N6Nb4TaV in Amm2
functional: PET-OMAD-S (machine-learned potential)
average volume per atom: 10 Å³/atom

K2PdBr4 in P4/mmm
functional: PET-OMat-S (machine-learned potential)
average volume per atom: 36 Å³/atom
lab value: volume = 33.79 Å³/atom (diffraction)